Simulation summary

Task: estimate the PBEsol result for Sn2GeSiO8 in #82.
Answer: cell volume per atom 10 Å^3/atom

Q: What does r2SCAN give for C15 ZrZn2 in Fd-3m?
A: The unit-cell edge length a is 7.342 Å, the ρ is 7.451 g/cm³ and the ⟨d_NN⟩ is 2.745 Å.
Measurements on it find a = 7.396 Å (MgCu2 (C15) type, at 35 at.% Zr) and a density of 7.16 g/cm³ (cubic).

Q: What does PBE give for Li2PbWO6 in P4/m?
A: The computed band gap E_g is 0.4 eV.

Q: What does PBE give for MgCdZn2O4 in Pm?
A: The shortest Zn–neighbor distance in the first coordination shell is 1.967 Å and the longest Zn–neighbour distance in the first coordination sphere is 2.041 Å.

Task: estimate the PBE+D3(BJ) result for W2Mo2S3Se5 in #156 (at 2 GPa).
Answer: relative change in volume ΔV/V_0 -3.334 %

Q: What does MACE-MPA-0 (machine-learned potential) give for YRh3C in #221?
A: The cell volume per atom is 14 Å^3/atom.

Task: estimate the PBE0 result for ScAsO4 in #82 (using the ScPO4 cell parameters).
Answer: computed band gap E_g 7.2 eV

Q: What does PBEsol give for Ga2PAs in #156 ((0001) biaxial strain, ε = +2.4%) (remark: without LO-TO splitting)?
A: The top zone-centre optical mode is 342 cm-1.

Q: What does PBE+D3(BJ) give for AlBNAs in P-6m2 (+1% biaxial strain in the (0001) plane, other dimensions held)?
A: The average electron effective mass is 0.26 m_0.

Q: What does r2SCAN give for thortveitite-type Zn2V2O7 (-3.6% [100] uniaxial strain)?
A: The longest V–neighbour distance in the first coordination sphere is 1.769 Å and the ⟨ε_⊥⟩ is 1.276 %.

Q: What does LDA give for SbVSe4 in #187?
A: The density of states N(E) averaged over approximately E_F ± 0.2 eV is 0.564 states/eV per atom, the spin polarization near E_F is -27.04 % and the maximum site-projected spin moment is 0.761 Bohr magnetons.

Q: What does PBE give for stannite-type Cu2CdSnSe4?
A: The cell volume per atom is 25 Å^3/atom.
Experimentally, it has a volume of 24.26 Å³/atom (diffraction).